When Al₂CuLi (Fm3̄m) is calculated with PET-OMAD-S (machine-learned potential) (remark: without LO-TO splitting), the top zone-centre optical mode is 418 1/cm.
Experiment gives SiC (R3m) at ambient pressure a volume of 10.36 Å³/atom (diffraction). When carborundum (P3m1) (at 2 GPa) is calculated with DFT (LDA), the volume per atom is 10 A^3/atom.
Experimentally, Bi2Se3 (R-3m) has a band gap of 0.3 eV (quintuple-layer structure, ARPES). We ran GW (G0W0 from PBE) on rhombohedral bismuth triselenide and found that its calculated direct band gap is 0.411 eV.
When AlGaP₂ (P4̄m2) is calculated with PBEsol+D3 (remark: doubtful: it includes the strain energy of another functional's geometry), the formation enthalpy is -0.5 eV/atom.
When C₃Nb₄V₂ (P3̄m1) is calculated with DFT-PBE (remark: doubtful), the N(E) within ~0.2 eV of EF is 0.540 states/eV per atom.
We ran DFT (LDA) on Cs2CuNbSe4 (Fddd) (+4.5% uniaxial strain along [001]) and found that its calculated electronic band gap is 1.6 eV.
We ran DFT-PBEsol on AlGa₃N₆Sc₂ (Pm) and found that its volumetric mass density is 5.733 g/cc, its nearest-neighbor distance averaged over all atoms is 2.108 Å, its a-axis length is 5.252 Å, its b is 3.052 Å, its c-axis length is 7.410 Å and its cell angle beta (conventional cell) is 90.23 degrees.
We ran LAK on CsCuN₂V (P4̄m2) (remark: doubtful) and found that its volume per atom is 18 A^3/atom.